First-principles data

Task: estimate the r2SCAN result for ScThSb (space group I4/mmm).
Answer: largest local moment 0.57 Bohr magnetons, magnetization 0.00 T, magnitude of the spin polarisation P at the Fermi energy 0.0 % and ferromagnetic stabilization energy relative to the lowest competing magnetic order -8 meV per magnetic atom

Q: What does r2SCAN+U give for CuMn2F6 (space group Pca21)?
A: The computed energy gap is 1.2 eV.

Q: What does HSE06 give for TiBAsO6 (space group P-1)?
A: The computed minimum direct band gap is 5.24 eV, the mass density is 3.87 g/cc and the E_compound − E_competing phases is 42 meV/atom.

Q: What does r2SCAN give for Pa3BiN (space group Pm-3m)?
A: The net magnetic moment μ is 0.0 μ_B/atom.

Task: estimate the r2SCAN result for Sn (tin) (space group Cmce) (spin-unpolarized).
Answer: formation enthalpy 0.1 eV per atom
When Sn (grey tin, Fd-3m) is measured, the formation enthalpy is -2.09 kJ/mol (298 K, relative to white tin).

Task: estimate the r2SCAN+rVV10 result for Mn3Li2Te4 (space group I-42m).
Answer: mass density 4.46 g/cc, E_compound − E_competing phases 23 meV/atom and cohesive energy per atom 3.38 eV per atom

Task: estimate the r2SCAN result for CsNaH2 (space group P3121).
Answer: K0 12 GPa

Task: estimate the r2SCAN result for Be3W2Si (space group P63/mmc).
Answer: shear modulus 169 GPa and modulus of elasticity 410 GPa

Q: What does r2SCAN+rVV10 give for TiHf2N4 (space group Fd-3m)?
A: The formation enthalpy is -1.8 eV per atom.

Task: estimate the r2SCAN result for Cu2GeSe3 (copper germanium selenide) (space group P3).
Answer: formation enthalpy -0.2 eV per atom
In experiments on Cu2GeSe3 (Cc), the formation enthalpy is -173.9 kJ/mol (powder, 298 K, EMF with a solid Cu+ electrolyte).

Q: What does PBE give for Ag3MnO4 (space group P-43n)?
A: The average volume per atom is 15 Å³ per atom.

Task: estimate the r2SCAN+U result for Mn2TiO4 (manganese orthotitanate) (space group Imma).
Answer: mass density 4.51 g/cc and E_compound − E_competing phases 25 meV/atom
As measured, Mn2TiO4 (β, cubic spinel, Fd-3m) has a density of 4.506 g/cm³ (X-ray density).

Task: estimate the r2SCAN result for Mn7BiO12 (space group Im-3).
Answer: largest local moment 3.40 Bohr magnetons, magnetization 1.58 T and magnitude of the spin polarisation P at the Fermi energy 100 %

Task: estimate the PBE force theorem, Monte Carlo result for MnWB (space group Pnma) (transition: Curie).
Answer: Curie temperature from the magnetic force theorem 455 K

Q: What does r2SCAN give for BaCoO3 (barium cobaltite) (space group R-3m)?
A: The computed energy gap is 0.0 eV.

Q: What does r2SCAN+U give for RbFeF4 (rubidium tetrafluoroferrate(III)) (space group C2/c)?
A: The mass density is 3.92 g/cc.

Task: estimate the PBE result for MgCo6P4 (space group P-6m2).
Answer: formation enthalpy -0.6 eV per atom

Q: What does r2SCAN+U give for Cs3CeF6 (space group Fm-3m)?
A: The average volume per atom is 26 Å³ per atom.
Experiment gives it a volume of 24.48 Å³/atom (diffraction).

Task: estimate the r2SCAN result for GaZnSc4 (space group P-6m2).
Answer: net magnetic moment μ 0.0 μ_B/atom

Q: What does r2SCAN give for Be4Rh5Ge (space group P4/nmm)?
A: The average volume per atom is 11 Å³ per atom.

Task: estimate the HSE06 result for SrI2 (strontium iodide) (space group I41/amd).
Answer: computed minimum direct band gap 5.00 eV

Q: What does r2SCAN give for Rb2SF6 (space group C2/m)?
A: The average volume per atom is 19 Å³ per atom.

Q: What does r2SCAN give for Al2MgSi2 (space group P-3m1)?
A: The average volume per atom is 19 Å³ per atom.

Q: What does r2SCAN+U give for FeTaO4 (iron(III) tantalate) (space group I41md)?
A: The average volume per atom is 11 Å³ per atom.